AgBiO2 in C2/c, fixed NaBiO2 cell | PBE (remark: without LO-TO splitting) | highest zone-center phonon frequency 440 cm-1
InGaAlSb3 in Imm2 | LAK (remark: doubtful: it includes the strain energy of another functional's geometry) | formation energy -0.25 eV/atom
WVSe4 in P-3m1, fixed WMoSe4 cell | PBE+D3(BJ) | mean distance to the nearest neighbour 2.508 Å | mean distance from the V site to its 6 nearest neighbours 2.480 Å
HfSn3O6 in P4/mmm | SevenNet-0 (machine-learned potential) | volume 14.1 Å³/atom
LaY2ScO6 in P3m1 | PBE | formation energy -3.39 eV/atom
Mo2VReS8 in P-6m2, under biaxial strain of +1% in the (0001) plane | PBE+D3(BJ) (remark: doubtful) | spin polarisation near the Fermi level 6.08 %
Li2ZnGe in Cmcm | SevenNet-0 (machine-learned potential) (remark: without LO-TO splitting) | highest zone-center phonon frequency 341 cm-1
Ba2SnTiO6 in P4/mmm, +4.5% shear strain between [100] and [001] | optB88-vdW | hole mass (harmonic mean over directions) 1.144 m_e
TiTaPtZn in P4mm | PBEsol | volume 15.6 Å³/atom
BaCaTi2O6 in P4/mmm | B3LYP | computed band gap 3.58 eV
ordered Hf0.5Ti0.5O2 in Pc, under biaxial strain of -2.4% in the (001) plane, other dimensions fixed | PBEsol | computed band gap 3.07 eV; vs expt.: Hf0.5Ti0.5O2 (orthorhombic, Pbcn): optical gap 3.42 eV (nanostructure, nanocrystalline sputtered film, allowed indirect transition, optical transmission)
Sr3Fe2O5 in Immm, +0.5% biaxial strain in the (001) plane | PBEsol | computed band gap 0.00 eV
rhombohedral BiFeO3 in R3c, under biaxial strain of +3.6% in the (0001) plane | PBEsol | lattice constant a 5.745 Å | lattice constant c 13.27 Å | density 8.218 g/cm³ | mean distance to the nearest neighbour 2.029 Å | shortest distance from Fe to its first shell of neighbours 1.963 Å | longest distance from Fe to its first shell of neighbours 2.158 Å; vs expt.: unstrained BiFeO3 (R3c): density 8.39 g/cm³ (polycrystal, X-ray); unstrained BiFeO3 (rhombohedrally distorted perovskite, R3c): a = 3.965 Å (300 K)
zincblende GaAs, -1% [001] uniaxial strain | Tersoff (force field) | energy relative to the unstrained cell 0.679 meV/atom | uniaxial stress, positive in tension -0.956 GPa
Li2SbAsO6 in R-3, R-3-ordered, unlike-pair fraction 100% | SCAN | mean electron effective mass 0.47 m_e
Ba2TiPbO6 in P4/mmm | MACE-MPA-0 (machine-learned potential) | elastic constant C44 71.66 GPa | Poisson's ratio (Hill average) 0.266 | longitudinal speed of sound in a polycrystal 5.699 km/s | transverse speed of sound in a polycrystal 3.219 km/s | elastic Debye temperature 435.3 K
K6NbVSe8 in R3 | PET-MAD-S 1.6 (machine-learned potential) (remark: without LO-TO splitting) | highest zone-center phonon frequency 381 cm-1
B1 SrO | PBE+D3 (remark: doubtful; without LO-TO splitting) | highest zone-center phonon frequency 204 cm-1; vs expt.: highest zone-centre phonon 227 cm⁻¹ (infrared dielectric response)
CaLi9Co2 in P6/mmm | PBE | volume 17.2 Å³/atom
Sn2Cd2SeTe3 in Pmm2 | LDA | density of states within about 0.2 eV of the Fermi level 0.227 states/eV per atom
FePt9 in P-6m2 | EAM (force field) | shear modulus (Hill average) 60.55 GPa | Young's modulus (Hill average) 168.6 GPa | elastic constant C11 383.6 GPa | elastic constant C12 247.8 GPa | elastic constant C13 193.8 GPa | elastic constant C33 327.2 GPa
InGaAl2P4 in P3m1, under biaxial strain of -1.5% in the (0001) plane | GFN1-xTB (tight binding) | lowest optical phonon at the zone centre (negative if imaginary) 46.81 cm⁻¹
ScZnAlO4 in R3m | PBEsol | volume 10.8 Å³/atom
AuSn3 in Pm-3m | AM05 | formation energy 0.01 eV/atom